{"compound": "intermetallic GaAl2", "space_group": "No. 63", "method": "r2SCAN", "density [g/cm³]": 4.219, "mean distance to the nearest neighbour [Å]": 2.801, "lattice constant a [Å]": 3.891, "lattice constant b [Å]": 12.42, "lattice constant c [Å]": 4.030, "mean distance from the Ga site to its 12 nearest neighbours [Å]": 2.851}
{"compound": "Bi2EuO4Br", "space_group": "No. 123", "system": "(001) plane strained biaxially by -1.2%", "method": "PBE", "strain normal to the (001) plane [%]": 0.902}
{"compound": "CuMgClBr3", "system": "2D slab", "method": "PBEsol", "density of states within about 0.2 eV of the Fermi level [states/eV per atom]": 0.417, "spin polarisation near the Fermi level [%]": -40.62, "largest spin moment on one atom [μB]": 0.382}
{"compound": "WNbSe2Te2", "space_group": "P3m1", "system": "-0.8% biaxial strain in the (0001) plane", "method": "rev-vdW-DF2", "strain normal to the (0001) plane [%]": 0.398}
{"compound": "VMoO5 (vanadium molybdenum oxide)", "space_group": "No. 107", "system": "pressurized to 5 GPa", "method": "PET-OMat-S (machine-learned potential)", "volume [Å³/atom]": 16.3, "experiment": "VMoO5 (P4/n) at ambient pressure: volume 13.30 Å³/atom (diffraction)"}
{"compound": "intermetallic WMo5", "space_group": "No. 12", "method": "MACE-MPA-0 (machine-learned potential)", "volume [Å³/atom]": 15.7}
{"compound": "RbLiTa2O6 (rubidium lithium tantalum oxide)", "space_group": "No. 225", "system": "pressurized to 10 GPa", "method": "HSE06@PBE", "calculated band gap [eV]": 4.09}
{"compound": "HfPtS4 (hafnium platinum sulfide)", "space_group": "No. 10", "method": "PBE+D3(BJ)", "remark": "without LO-TO splitting", "highest zone-center phonon frequency [cm-1]": 347}